First-principles data

Q: What does vdW-DF2 give for TbPO4 [I41/amd]?
A: The unit-cell edge length a is 7.049 angstrom and the unit cell dimension c is 6.200 angstrom.
Measurements on it find a = 6.931, c = 6.061 Å (diffraction).

Task: estimate the HSEsol result for KTP-type potassium titanyl arsenate.
Answer: ε_s 17
In experiments on KTiO(AsO4) (Pna21), the static permittivity is 18.

Task: estimate the r2SCAN+D4 result for EuIr2Si2 [I4/mmm].
Answer: unit-cell edge length a 4.091 angstrom and unit cell dimension c 10.100 angstrom
Experimentally, it has a = 4.066, c = 10.022 Å (10 K, synchrotron powder diffraction).

Q: What does revPBE give for calcium tantalum oxynitride [Pmc2₁, No. 26]?
A: The unit-cell edge length a is 7.880 angstrom, the length of lattice vector b is 5.643 angstrom and the unit cell dimension c is 5.764 angstrom.

Q: What does r2SCAN+rVV10 give for rock-salt NaBr [Fm-3m]?
A: The stiffness matrix element C33 is 53.6 GPa, the stiffness matrix element C44 is 11.0 GPa and the stiffness matrix element C66 is 11.0 GPa.
Measurements on NaBr (Fm-3m) find a C44 of 9.98 GPa (cubic, single crystal, 300 K).

Q: What does PBE0 give for o-silicon phosphide?
A: The theoretical minimum direct band gap is 3.11 eV.
When it is measured, the band gap is 1.71 eV.

Task: estimate the r2SCAN+D3 result for Ba3MgSb2O9 [P63/mmc].
Answer: unit-cell edge length a 5.834 angstrom and unit cell dimension c 14.404 angstrom
When Ba3MgSb2O9 (P63/mmc) is measured, a = 5.844, c = 14.409 Å (diffraction).

Q: What does rVV10 give for Li2ZrF6 [P-31m]?
A: The V/N is 11 Å^3/atom.
When it is measured, the volume is 11.09 Å³/atom (diffraction).

Task: estimate the optB86b-vdW result for type-I clathrate Ba₄Au₃Ge₂₀.
Answer: unit-cell edge length a 10.875 angstrom
As measured, it has a = 10.799 Å (diffraction).

Q: What does QSGW give for chalcopyrite magnesium silicon phosphide (r2SCAN-optimized structure)?
A: The theoretical minimum direct band gap is 2.65 eV.
Experimentally, it has a band gap of 2.2 eV.

Task: estimate the r2SCAN+rVV10 result for rock-salt strontium sulfide.
Answer: TO phonon frequency at Γ 191 cm⁻¹
Experimentally, it has a zone-centre TO phonon of 194 cm⁻¹ (NaCl type).

Task: estimate the r2SCANh result for CeN [Fm-3m].
Answer: magnetic moment per atom 0.5 μB/atom

Task: estimate the SCAN result for K2O2 [Cmce].
Answer: V/N 19 Å^3/atom
In the lab, it shows a volume of 19.10 Å³/atom (diffraction).

Task: estimate the r2SCANh result for C15 ZrV₂ [Fd-3m, No. 227].
Answer: spin contribution to the V magnetic moment 1.70 μB

Q: What does LAK give for cesium silver indium chloride double perovskite [Fm-3m, No. 225]?
A: The theoretical minimum direct band gap is 2.06 eV.

Q: What does HSE06+D3 give for BaGd₂ZnO₅ [Pnma, No. 62] (remark: in its own antiferromagnetic order)?
A: The magnetic moment per atom is 0.0 μB/atom.

Q: What does BLYP give for cubic CsPbCl3 [Pm-3m]?
A: The theoretical minimum direct band gap is 2.44 eV.

Q: What does r2SCAN-L give for hcp magnesium (remark: without LO-TO splitting)?
A: The highest-frequency Γ mode without LO–TO splitting is 263 cm⁻¹.
Experiment gives it a highest zone-centre phonon of 7.23 THz (hcp, 290 K, Γ3+ mode, from force-constant fit to measured phonon data).

Q: What does r2SCAN+D3 give for bismuth oxyselenide [I4/mmm, No. 139]?
A: The formation energy is -1.1 eV per atom.
In experiments on it, the formation enthalpy is -437.7 kJ/mol, or -0.9072 eV/atom (298 K, temperature dependence of measured decomposition pressure).

Task: estimate the GGA-PBEsol result for molybdenum tribromide [Pmmn, No. 59].
Answer: V/N 30 Å^3/atom
In experiments on MoBr3 (Pmmn), the volume is 28.53 Å³/atom (diffraction).

Q: What does BEEF-vdW, with its ensemble's spread give for potassium metasilicate [P2₁/c, No. 14]?
A: The formation energy is -2.4 eV per atom.
In experiments on K2SiO3 (phase not stated), the formation enthalpy is -372.5 kcal/mol (298 K).

Q: What does revPBE+D3 give for Ca₃Fe₂Si₃O₁₂ [Ia-3d, No. 230]?
A: The G_iso is 78.3 GPa, the E_iso is 198 GPa, the isotropic transverse contraction ratio is 0.264, the stiffness matrix element C11 is 254 GPa, the stiffness matrix element C12 is 82.9 GPa and the stiffness matrix element C13 is 82.9 GPa.
Experimentally, Ca3Fe2Si3O12 (Ia-3d) has a shear modulus of 90 GPa (andradite garnet), a C11 of 289 GPa (andradite, garnet, single crystal, 298 K, 96 mol% andradite) and a C12 of 92 GPa (andradite, garnet, single crystal, 298 K, 96 mol% andradite).

Q: What does AM05 give for tetragonal tungsten disilicide [I4/mmm, No. 139]?
A: The unit-cell edge length a is 3.193 angstrom and the unit cell dimension c is 7.805 angstrom.
Experimentally, WSi2 (I4/mmm) has a = 3.211 Å (tetragonal).

Q: What does PBE0 give for iron pyroborate [P-1, No. 2] (cell and ions relaxed in r2SCAN+U)?
A: The theoretical minimum direct band gap is 4.43 eV.
As measured, Fe2B2O5 (P-1) has a band gap of 3.6 eV (absorption edge from diffuse reflectance).

Q: What does optB88-vdW give for scheelite-type BaWO4 [I41/a]?
A: The theoretical bandgap energy is 4.7 eV.

Q: What does vdW-DF3-opt2 give for rhenium trichloride [R-3m, No. 166]?
A: The V/N is 25 Å^3/atom.
In the lab, it shows a volume of 26.13 Å³/atom (diffraction).

Q: What does BLYP give for chalcopyrite copper gallium telluride?
A: The stiffness matrix element C33 is 57.1 GPa, the stiffness matrix element C44 is 29.4 GPa and the stiffness matrix element C66 is 29.6 GPa.

Task: estimate the BLYP result for holmium orthoferrite (HoFeO₃).
Answer: V/N 12 Å^3/atom
In experiments on HoFeO3 (Pnma), the volume is 11.22 Å³/atom (diffraction).

Task: estimate the OFR2 result for rock-salt calcium selenide [Fm-3m, No. 225].
Answer: stiffness matrix element C33 124 GPa, stiffness matrix element C44 29.1 GPa and stiffness matrix element C66 29.1 GPa

Q: What does revTPSS give for rhodochrosite (manganese carbonate) [R-3c, No. 167]?
A: The formation energy is -1.4 eV per atom.
Experiment gives it a formation enthalpy of -213.9 kcal/mol, or -1.855 eV/atom (crystalline).

Q: What does r2SCAN+D3 give for Ce7Ni3 [P63mc] (remark: it relaxed far from the starting structure)?
A: The unit-cell edge length a is 9.354 angstrom and the unit cell dimension c is 5.925 angstrom.

Task: estimate the vdW-DF2 result for YAP (yttrium orthoaluminate).
Answer: bulk elastic modulus 179 GPa
Experimentally, YAlO3 (Pnma) has a bulk modulus of 200.4 GPa.